DFT results

GGA-PBEsol gives Na3TaO4 [C2/m, no. 12] a cell volume per atom of 11.8 Å^3/atom.
r²SCAN predicts that Pd2AgSn [P4/mmm, no. 123] (at the lattice parameters of Au2AgSn) has an average nearest-neighbor distance of 2.858 Å and an avg. NN distance at the Pd site (10 neighbors) of 2.950 Å.
LDA+U predicts that Gd3CuO6 [P-1, no. 2] has a net magnetic moment μ of 2.10 μB per atom.
HSEsol gives Sc3RuAg2 [P4/mmm, no. 123] (uniaxial strain ε = +2% along [001]) (remark: without LO-TO splitting) a highest phonon wavenumber at q = 0 (without LO–TO splitting) of 307 cm^-1.
HSE predicts that HfRh2Ga [I4/mmm] has an E_form of -1.16 eV/atom.
HSE06+BSE predicts that Rb2SiGeH6 [Pm, no. 6] has a binding energy of the lowest zero-momentum exciton of 0.711 eV and a lowest bright exciton energy of 2.598 eV.
PET-MAD-S 1.6 (machine-learned potential) gives ZnY3N [Pm-3m, no. 221] an isotropic shear modulus μ (Hill approximation) of 53.48 GPa, an aggregate Young's modulus Y (VRH) of 130.2 GPa, a single-crystal elastic constant C11 of 151.5 GPa, a single-crystal elastic constant C12 of 39.58 GPa, a single-crystal elastic constant C44 of 51.87 GPa and a νH of 0.218.
MS0 predicts that Mg2YCo2 [I4/mmm] has a N(E) within ~0.2 eV of EF of 0.765 states/eV per atom, a spin polarisation in the vicinity of the Fermi level of -24.26 % and a max. atomic spin moment ms of 1.598 Bohr magnetons.
OFR2 gives Ta2Nb2S7Se [P3m1] a calculated bandgap of 0.00 eV.
optPBE-vdW predicts that Sn3NiN [Cmcm, no. 63] has an E_form of 0.24 eV/atom.
r²SCAN gives Cd2SnS3 [Immm, no. 71] an E_form of -0.62 eV/atom.
GGA-PBEsol predicts that BeZn3S4 [P-43m, no. 215] has a single-crystal elastic constant C44 of 54.16 GPa, a νH of 0.294, a vL (polycrystal) of 5.942 km s⁻¹, a polycrystalline transverse sound velocity of 3.212 km s⁻¹ and a ΘD (elastic) of 408.7 K.
HSE gives SrCa2SiCl2 [Immm] a calculated bandgap of 0.65 eV.
HISS gives WSe3 [Imma, no. 74] a calculated bandgap of 0.00 eV.
r²SCAN gives Ba2SrAs2 [P-3m1, no. 164] a polycrystalline transverse sound velocity of 1.660 km s⁻¹ and a ΘD (elastic) of 166.9 K.
GGA-PBEsol gives CuIn3Sb2Te2 [P-4m2, no. 115] (uniaxial strain ε = -2% along [100]) (remark: without LO-TO splitting) a highest phonon wavenumber at q = 0 (without LO–TO splitting) of 184 cm^-1.
GGA-PBEsol predicts that RbBe2BO3F2 [R32] has a ρ_calc of 2.940 g/cm^3, an average nearest-neighbor distance of 1.609 Å, a unit-cell edge length a of 4.448 Å, a unit-cell edge length c of 19.81 Å and an avg. NN distance at the Rb site (6 neighbors) of 2.835 Å. Experimentally, it has a = 4.439, c = 19.82 Å (293 K, diffraction).
HSE predicts that Ti4NbCo [P4/mmm, no. 123] (+4.5% [001]/[100] shear strain) has a net magnetic moment μ of 0.17 μB per atom.
SCAN+rVV10 predicts that Li5Pd [P-62m, no. 189] has an E_form of -0.21 eV/atom.
DFT-LDA predicts that V3Mo3Sn2 [R32, no. 155] has a cell volume per atom of 15.1 Å^3/atom.
r2SCAN+rVV10 predicts that Mo2S3Te [P3m1, no. 156] has a lowest q = 0 optical phonon frequency ν_opt (minus sign if imaginary) of 27.52 cm^-1.
HSE gives Ba3SrNb2O9 [P-3m1, no. 164] a unit-cell edge length a of 5.933 Å, a unit-cell edge length c of 7.692 Å, a ρ_calc of 5.873 g/cm^3 and an average nearest-neighbor distance of 2.159 Å.
PET-OMat-S (machine-learned potential) predicts that CoPt8 [I4/mmm] has an E_form of -0.05 eV/atom.
r2SCAN+D3(BJ) predicts that In2HfN2 [R-3m, no. 166] has a lowest q = 0 optical phonon frequency ν_opt (minus sign if imaginary) of 20.75 cm^-1.
BEEF-vdW gives NiSc2S4 [C2/m] (remark: not the ground state) an E_form of -1.39 eV/atom.
evGW0@r2SCAN predicts that TiSi2C3 [P3m1, no. 156] (under 10 GPa pressure) has a calculated bandgap of 1.77 eV.
r²SCAN gives K4TeSe [P4/mmm, no. 123] an E_form of -1.25 eV/atom.
optB88-vdW predicts that ZrSnSe2Te2 [C2/m] has an E_form of -0.68 eV/atom.
r²SCAN predicts that Mg2La2Ag3AuIn2 [C2, no. 5] (at the lattice parameters of Mg2La2Ag3AuAl2) has a lowest q = 0 optical phonon frequency ν_opt (minus sign if imaginary) of 40.27 cm^-1.
r²SCAN predicts that wurtzite CdS [P63mc] (+2% uniaxial strain along [0001]) has a cell volume per atom of 25.6 Å^3/atom. As measured, unstrained CdS (P63mc) has a volume of 25.12 Å³/atom (diffraction).
r²SCAN predicts that GeSi2 [Imma, no. 74] (uniaxial strain ε = +1% along [010]) has a cell volume per atom of 21.0 Å^3/atom.
OFR2 predicts that Y2Ir3Cu [R-3m, no. 166] has a N(E) within ~0.2 eV of EF of 0.729 states/eV per atom.